Calculated properties

CaF2-type platinum dialuminide, at 1.5 GPa | EAM (force field) | volume 17 Å3/atom [experimental value: PtAl2 (Fm-3m) at ambient pressure: volume = 17.20 Å³/atom (diffraction)]
NaCl-type scandium arsenide, at 4 GPa | DFT (PBEsol) | theoretical band gap 0.0 eV [experimental value: ScAs (Fm-3m) at ambient pressure: band gap = 0 eV (metallic, no gap)]